Computed values

crystal & symmetry & system & method & remark & result & observed \\
\hline
CsSbO$_2$ & C2/c, no. 15 & - & hybrid DFT (HSE06) & doubtful: two programs disagree under PBEsol & lattice parameter b 10.29 Å & a = 8.102, b = 9.772, c = 5.576 Å (single crystal, 293 K, single-crystal X-ray diffraction, on the paper's own axes) \\
WRu$_3$ & I4/mmm, no. 139 & - & DFT (r2SCAN) & - & atomic volume 14 Å³ per atom & - \\
LuRhPt & Imma, no. 74 & - & DFT (r2SCAN) & - & heat of formation -1.0 eV per atom & - \\
HgZn$_3$S$_2$Se$_2$ & Pmm2, no. 25 & - & DFT (PBEsol) & - & heat of formation -0.6 eV per atom & - \\
Ca$_4$Zn & I4/mmm, no. 139 & on the lattice of Sr4Zn & hybrid DFT (HSE06) & - & DOS near E$_F$ (about ±0.2 eV) 0.911 states/eV per atom & - \\
AuFe2Zn & P4/mmm & - & revTPSS & - & net magnetic moment μ 1.3 μB/atom & - \\
HfCo$_2$ZnGe$_2$ & P$\bar{3}$m1, no. 164 & - & DFT-LDA & - & atomic volume 13 Å³ per atom & - \\
KPd$_2$H & Fd$\bar{3}$m, no. 227 & - & DFT (PBEsol) & - & atomic volume 17 Å³ per atom & - \\
La$_2$Rh & R$\bar{3}$m, no. 166 & - & DFT (r2SCAN) & - & atomic volume 32 Å³ per atom & - \\
NaSrSb & F-43m & - & DFT (PBEsol) & - & K$_0$ 26 GPa & - \\
Cu$_2$CdSiSeTe$_3$ & Cm, no. 8 & - & DFT (PBEsol) & - & lowest zone-center optical phonon frequency (negative if imaginary) 42.12 cm^-1 & - \\
BaCa3CdTe5 & Cm & - & hybrid DFT (HSE06) & - & calculated minimum direct band gap 2.347 eV; orientationally averaged effective hole mass (harmonic average) 0.395 m_0 & - \\
ilmenite-type ZnSnO3 & R-3 & +1.2% uniaxial strain along [0001] & DFT-LDA & - & calculated minimum direct band gap 1.620 eV & unstrained ZnSnO3 (R-3): band gap = 3.7 eV (powder, optical absorption) \\
BaMn$_2$NAs & I4mm, no. 107 & - & M06-SX & - & highest spin moment of any atom 3.728 μB & - \\
K2Te5 & C2/m & - & vdW-DF3-opt2 & - & calculated bandgap energy 0.0 eV & - \\
SnGeSe4 & C2 & -3% uniaxial strain along [100] & vdW-DF2 & without LO-TO splitting & maximum zone-center phonon frequency (no LO-TO splitting) 247 cm^-1 & - \\
ZrTa$_2$Rh$_9$ & P$\bar{3}$m1, no. 164 & -2% uniaxial strain along [11-20] & DFT (PBEsol) & - & lowest zone-center optical phonon frequency (negative if imaginary) 100.9 cm^-1 & - \\
Zn2HgSe2Te & Cm & +0.75% shear strain between [100] and [010] & PET-MAD-S 1.6 (machine-learned potential) & without LO-TO splitting & maximum zone-center phonon frequency (no LO-TO splitting) 211 cm^-1 & - \\
ScNi$_5$ & Cmmm, no. 65 & - & vdW-DF-cx & doubtful: it includes the strain energy of another functional's geometry & heat of formation -0.3 eV per atom & - \\
CaZnGa$_2$Al & I$\bar{4}$m2, no. 119 & +3% biaxial strain in the (001) plane & hybrid DFT (HSE06) & - & calculated bandgap energy 0.0 eV & - \\
half-Heusler HfIrBi & - & - & DFT (PBEsol) & - & Hill-averaged shear modulus G$_H$ 59.69 GPa; E$_{VRH}$ 158.2 GPa; elastic stiffness coefficient c$_{11}$ 232.1 GPa; elastic stiffness coefficient c$_{12}$ 109.7 GPa; elastic stiffness coefficient c$_{44}$ 58.70 GPa; ν (Hill average) 0.325 & - \\
HgTl$_2$SnI$_4$ & C2/m, no. 12 & - & r²SCAN+SOC & - & heat of formation -0.6 eV per atom & - \\
Ca$_2$MgSe$_3$ & P$\bar{3}$m1, no. 164 & - & WC & - & CBM effective mass 0.41 m_0 & - \\
Cs$_2$H$_2$FCl$_3$ & Fmm2, no. 42 & - & DFT-LDA & - & atomic volume 25 Å³ per atom & - \\